Simulation summary

- Ba2Sr2ZnCd [Amm2]: LDA (VWN) (remark: doubtful: it includes the strain energy of another functional's geometry) formation energy referenced to the Cmmm phases of Ba4ZnCd and Sr4ZnCd -1.244 meV per atom
- ScZn3 [P63/mmc]: PBEsol phonon-limited basal-plane resistivity at room temperature 23.99 uOhm cm, c-axis electron-phonon resistivity at room temperature 19.26 uOhm cm, λ 0.379, electron mean free path at room temperature 6.270 nm
- silicon ditelluride (SiTe2) [Ibam]: r2SCAN+D3(BJ) cell volume per atom 34.7 Å³ per atom
- magnesium telluride (MgTe) [P42/mnm]: PBEsol0 computed band gap 3.94 eV [measured: MgTe (F-43m): band gap 3.5 eV (quoted in the Experimental column of Table 1)]
- LiIrS2 [P-3m1]: mBEEF (remark: doubtful) conduction-band effective mass 0.48 m0
- Ag3In2Ge [P6/mmm]: OFR2 N(E) within ~0.2 eV of E_F 0.447 states/eV per atom
- Ti4Co3Cu [Pmmm], under +3% shear between [100] and [010]: PET-OMat-S (machine-learned potential) (remark: without LO-TO splitting) highest-frequency Γ mode without LO–TO splitting 295 1/cm
- NaHg2AlS4 [I-42m]: PET-OMat-S+D3(BJ) (machine-learned potential) lowest zone-center optical phonon frequency (negative if imaginary) 11.25 1/cm